Computed values

r2SCAN run on Th₃O₅F₂ (#166) finished: average volume per atom = 14 Å³ per atom
r2SCAN run on KNaPtAs2 (P21/c) finished: average volume per atom = 22 Å³ per atom
PBE run on Al₂Ho₃ (#136) finished: average volume per atom = 25 Å³ per atom
r2SCAN run on AuLiF₄ (#15) finished: average volume per atom = 12 Å³ per atom; vs expt.: volume 12.22 Å³/atom (diffraction)
r2SCAN run on Zn₃Hf₅ (#193) finished: average volume per atom = 19 Å³ per atom
PBE run on Zr2CoAl3 (R-3m) finished: average volume per atom = 17 Å³ per atom
PBE run on GaPt₆Cr (#225) finished: average volume per atom = 15 Å³ per atom
r2SCAN+rVV10 run on Cr₂FeTe₄ (#12) finished: average volume per atom = 24 Å³ per atom
r2SCAN+rVV10 run on SnCsI₃ (#12) finished: average volume per atom = 46 Å³ per atom; vs expt.: SnCsI3 (Pnma): volume 43.59 Å³/atom (300 K, diffraction)
r2SCAN run on Al₃Cu₂Ti₄B₁₀ (#65), no spin finished: average volume per atom = 9 Å³ per atom
r2SCAN run on PdAgCsTe₂ (#10) finished: average volume per atom = 32 Å³ per atom
r2SCAN+U+rVV10 run on TcVCl₆ (#163) finished: average volume per atom = 23 Å³ per atom
HSE06 run on HfAs2O7 (R-3) finished: average volume per atom = 17 Å³ per atom
r2SCAN run on K2CuCdF6 (P4/mmm) finished: average volume per atom = 15 Å³ per atom
PBE run on CsAlVF6 (Imma) finished: average volume per atom = 15 Å³ per atom
PBE run on FeTaB (#189), no spin finished: average volume per atom = 11 Å³ per atom